DFT results

DFT-PBEsol predicts that the (11-20) facet of copper indium sulfide (CuInS2) (space group R3m) (thickness t = 3.9 Å) has an ionization energy of 5.43 eV. Experimentally, CuInS2 (I-42d) has an ionisation energy of 5.05 eV. DFT-PBEsol gives CaAg5 (space group F-43m) a density of states within about 0.4 eV of the Fermi level of 0.395 states/eV per atom. TPSS predicts that Ta3HfO8 (space group Pmmm) (remark: doubtful: it includes the strain energy of another functional's geometry) has an energy of formation of -2.77 eV/atom. DFT-HSE06 predicts that the (001) surface of LiGaSi2O6 (space group C2/c) (5.0 Å film) has an electron affinity of 3.74 eV. DFT-r2SCAN predicts that the (10-10) facet of copper indium antimonide (CuIn6Sb2) (space group P-62m) (thickness t = 13.6 Å) has a density of states within about 0.2 eV of the Fermi level of 0.451 states/eV per atom. DFT-PBEsol predicts that the (110) surface of RuCoCu2 (space group P4/mmm) (7.1 Å film) has a surface energy of 2.34 J/m2. DFT (LDA) predicts that a neutral Ga vacancy (site 2 of 3) in In3Ga3S2Se4 (space group P3m1) (36-atom cell) (remark: doubtful) has a net spin moment of the cell of 0.000 μB and a largest spin moment on one atom of 0.000 μB. SevenNet-l3i5 (machine-learned potential) gives CaScBi2 intermetallic (space group R-3m) (remark: without LO-TO splitting) a top optical phonon of 167 cm-1. BEEF-vdW gives the V_Cu^{×} defect in Ti5Cu2Al3 intermetallic (space group P-1) (periodic cell with 30 atoms) a density of states within about 0.4 eV of the Fermi level of 0.994 states/eV per atom. DFT-r2SCAN predicts that the Ti_Zr defect (13-fold site) in zirconium iron antimonide (Zr6FeSb2) (space group P-62m) (2.78% Ti-doped) has a density of states within about 0.4 eV of the Fermi level of 0.912 states/eV per atom. DFT-r2SCAN predicts that the As_Se defect (site 1 of 4) in lead cadmium selenide (PbCd3Se4) (space group Pm) (6.25% As-doped) has a net spin moment of the cell of 0.926 μB and a largest spin moment on one atom of 0.147 μB. PBEsol+U predicts that the (100) surface of AmOCl (space group P4/nmm) (3.9 Å film) has a net moment of 2.00 μB/atom. DFT-HSE06 gives the (10-11) surface of Nb3N2 (space group R-3c) (4.3 Å film) a work function of 3.15 eV. DFT-HSE06 gives the V_K^{×} defect in K2FeGeTe4 (space group I-42m) (32-atom simulation cell, with respect to the elemental phases) (remark: doubtful: it includes the strain energy of another functional's geometry) a defect formation energy of 1.60 eV. rMS-RPBEl gives Mn substituting for Sn in SnSb2Te4 (space group R-3m) (1 in 4) a net spin moment of the cell of 4.999 μB and a largest spin moment on one atom of 4.325 μB. MS-B86bl gives Hf3ZrS7Te (space group P3m1) (remark: doubtful) a density of states within about 0.4 eV of the Fermi level of 0.167 states/eV per atom. DFT-r2SCAN predicts that titanium niobium vanadium oxide (Ti2NbVO8) (space group Immm) has a largest spin moment on one atom of 1.548 μB. DFT-HSE06 gives the P_Te defect (next to 6 Sn) in PbSnSeTe (space group R-3m) (substituted fraction x = 1/8) (remark: doubtful: it includes the strain energy of another functional's geometry) a substitution energy of 1.35 eV. HSE12s gives the Ca_Mg defect (site 2 of 3) in Mg6LaCu2 intermetallic (space group P4/mmm) (substituted fraction x = 1/24) a density of states within about 0.4 eV of the Fermi level of 0.484 states/eV per atom. r²SCAN+SOC gives the Ge_Si defect (next to 5 Si, 4 V and 1 W) in tantalum vanadium tungsten silicide (TaV2W2Si10) (space group I4/mmm) (5% Ge-doped) a density of states within about 0.4 eV of the Fermi level of 0.270 states/eV per atom. DFT-r2SCAN predicts that Pb2CoTeO6 (space group C2/m) has a computed widest gap near the Fermi level of 1.367 eV and a computed gap between filled and empty levels of 1.367 eV. DFT-HSE06 gives PtCu3 intermetallic (space group I4/mmm) (remark: doubtful: it includes the strain energy of another functional's geometry) an energy of formation of -0.16 eV/atom. Measurements on PtCu3 (Pm-3m) find a formation enthalpy of -43.2 kJ/mol. DFT-r2SCAN gives ZrAg5 intermetallic (space group P4/mmm) a density of states within about 0.2 eV of the Fermi level of 0.476 states/eV per atom. DFT-r2SCAN gives the Mn_i^{×} defect in stannite-type CuMn2InSe4 (space group I-42m) (32-atom simulation cell, with respect to the elemental phases) a defect formation energy of 1.29 eV.